Simulation summary

## caesium thiocyanate (CsSCN) (Pnma, #62)
vdW-DF-cx results
ΔEf: -0.51 eV atom⁻¹
lab value: formation enthalpy = -50 kcal/mol (298 K, thiocyanate)

## hexagonal titanium diboride
r²SCAN results
isotropic shear modulus: 266 GPa
E_iso: 596 GPa
Poisson coefficient ν in the isotropic approximation: 0.119
stiffness matrix element C11: 676 GPa
stiffness matrix element C12: 66.8 GPa
stiffness matrix element C13: 106 GPa
lab value: shear modulus = 230 GPa (300 K), Young's modulus = 551 GPa (298 K), Poisson's ratio = 0.11 (ceramic, hot pressed), C11 = 690 GPa (single crystal), C12 = 49 GPa (by resonant ultrasound spectroscopy, on a single crystal), C13 = 101 GPa (hexagonal)

## brucite Mg(OH)2 (P-3m1)
revPBE+D3 results
ΔEf: -1.72 eV atom⁻¹
lab value: formation enthalpy = -924.54 kJ/mol (298.15 K)

## Heusler Co2FeGe (Fm-3m)
OFR2 results
net magnetic moment μ: 1.46 μ_B/atom
lab value: saturation moment per atom = 1.42 μB (polycrystal, saturation magnetisation at 5 K)

## periclase (magnesium monoxide)
revTPSS results
TO phonon frequency at Γ: 392 cm^-1
lab value: zone-centre TO phonon = 401 cm⁻¹ (295 K, from oscillator fit to reflectance, infrared reflectance)

## monoclinic ZrO2 (P21/c)
vdW-DF2 results
mean atomic volume: 12.6 Å³ per atom
lab value: volume = 11.73 Å³/atom (298 K, diffraction)

## karelianite (divanadium trioxide)
r²SCAN+rVV10 results
remark: in its own antiferromagnetic order
net magnetic moment μ: 0.00 μ_B/atom

## mercury(II) sulfate (HgSO4) (Pmn2_1, #31)
r²SCAN results
unit cell dimension a: 6.627 angstrom
lattice parameter b: 4.797 angstrom
lattice parameter c: 4.849 angstrom
lab value: a = 6.581, b = 4.785, c = 4.821 Å (diffraction, on the paper's own axes)

## kesterite-type CZGeS
HSEsol results
calculated bandgap energy: 2.04 eV
lab value: band gap = 2.25 eV (single crystal, spectroscopic ellipsometry at room temperature)

## B2 ScRh
BEEF-vdW results
mean atomic volume: 17.0 Å³ per atom
lab value: volume = 16.45 Å³/atom (diffraction)

## SrCrO4 (P21/c), on the r2SCAN structure
r²SCANh results
calculated bandgap energy: 3.97 eV
lab value: band gap = 2.45 eV (monazite-type, optical absorption)

## Ba4Cu3Ge20 (Pm-3n, #223)
r²SCAN0 results
remark: perhaps far from converged in the k-mesh
Debye temperature θD: 258 K
lab value: Debye temperature = 306 K (clathrate, calorimetric, heat capacity)